First-principles data

Calculations on diamond-cubic Ge (Fd-3m) with r2SCAN+D3 yield a computed band gap of 0.48 eV. Calculations on InNbO4 (P2/c) with LDA yield a computed band gap of 3.31 eV. Calculations on monoclinic copper germanium sulphide (on the r2SCAN structure) with B3LYP yield a computed band gap of 1.45 eV. Measurements on Cu2GeS3 (Cc) find a band gap of 1.59 eV (exciton photoluminescence). Calculations on Y2Mo4O15 (P21/c) (on the r2SCAN structure) with r2SCAN with its own U and V yield a computed band gap of 4.36 eV. As measured, Y2Mo4O15 (P21/c) has an optical gap of 3.5 eV (roughly, from a Tauc plot for an indirect gap, at an unstated temperature, by diffuse reflectance, on a powder). Calculations on CsCl-type caesium auride (Pm-3m) (on the r2SCAN structure) with DD-RSH-CAM with spin-orbit coupling yield a computed band gap of 1.29 eV. In experiments on it, the optical gap is 2.5 eV (strong excitonic absorption threshold, weaker absorption at lower energies, optical absorption). With HSE, we obtain for cooperite (platinum monosulfide) (on the r2SCAN structure) a computed band gap of 1.65 eV. In the lab, it shows a band gap of 0.64 eV (tetragonal, B17, polycrystal, thermal gap, p-type). With r2SCAN+D4, we obtain for gamma-Ag2WO4 (Fd-3m) a computed band gap of 2.11 eV. In experiments on Ag2WO4 (Fd-3m), the band gap is 3.21 eV (powder, diffuse reflectance). With G₀W₀@PBE, we obtain for cubic boron monoarsenide (F-43m) (on the r2SCAN structure) a computed band gap of 1.94 eV. In experiments on it, the band gap is 1.83 eV (zincblende, single crystal, UV-Vis transmission). Calculations on GdScS3 (Pnma) (on the r2SCAN structure) with HISS yield a computed band gap of 3.25 eV. In the lab, it shows a band gap of 2.1 eV (optical band gap). With LAK, we obtain for rock-salt lanthanum monophosphide (on the r2SCAN+rVV10 structure) a computed band gap of 0.34 eV. Calculations on high-temperature Ru2Ge3 with optB88-vdW yield a computed band gap of 0.41 eV. Measurements on it find a band gap of 0.34 eV (high-temperature, thermal gap). With r2SCAN+D3, we obtain for ErPdBi (F-43m) (remark: 4f levels left out) a computed band gap of 0.00 eV. Calculations on NaYTe4O10 (P42/nbc) (on the r2SCAN structure) with DD-RSH-CAM with spin-orbit coupling yield a computed band gap of 5.85 eV. Calculations on tetragonal scheelite bismuth orthovanadate (on the r2SCAN structure) with B3LYP yield a computed band gap of 3.65 eV. With DD-RSH-CAM with spin-orbit coupling, we obtain for orthorhombic lanthanum rhodium oxide (on the r2SCAN structure) a computed band gap of 2.57 eV. Experiment gives it a band gap of 1.35 eV. Calculations on dithallium tritelluride (Cc) with HSEsol yield a computed band gap of 0.69 eV. When Tl2Te3 (C2/c) is measured, the band gap is 0.7 eV. Calculations on potassium lead chloride (P21/c) (on the r2SCAN+rVV10 structure) with CAM-B3LYP (remark: it relaxed far from the starting structure) yield a computed band gap of 7.39 eV. When it is measured, the band gap is 4.79 eV (monoclinic). Calculations on monoclinic germanium monophosphide (on the r2SCAN+rVV10 structure) with G₀W₀@PBE yield a computed band gap of 1.08 eV. When it is measured, the band gap is 0.9 eV. With CAM-B3LYP, we obtain for Rb3Nb2AsSe11 (Cc) (on the r2SCAN+rVV10 structure) a computed band gap of 4.58 eV. With HSE, we obtain for CsB3O5 (P212121) (on the r2SCAN structure) a computed band gap of 7.21 eV. As measured, it has an optical gap of 7.42 eV (absorption edge). With GGA-PBEsol, we obtain for AsSeI (P21/c) a computed band gap of 1.04 eV. With PBEsol with its own U and V, we obtain for Ruddlesden–Popper Sr3Ti2O7 (I4/mmm) (on the r2SCAN structure) a computed band gap of 3.26 eV. In experiments on Sr3Ti2O7 (I4/mmm), the band gap is 3.2 eV (layered perovskite). With vdW-DF3-opt2, we obtain for zinc-blende boron antimonide a computed band gap of 0.75 eV. With rev-vdW-DF2, we obtain for 1T-zirconium(IV) selenide a computed band gap of 0.17 eV. Experiment gives ZrSe2 (P-3m1) a band gap of 1.12 eV (single crystal, optical absorption).